Formula	Space group	System	Functional	Remark	Result	experiment
zinc-blende SiGe	-	under 6 GPa	PBEsol+D3(BJ)	without LO-TO splitting	top zone-centre optical mode 442 cm⁻¹	Si0.5Ge0.5 (diamond-type random alloy, Fd-3m): highest zone-centre phonon 490 cm⁻¹ (film, 300 K, Raman scattering)
Ge7C	Amm2	-	PET-MAD-S 1.6 (machine-learned potential)	-	heat of formation 0.40 eV per atom	-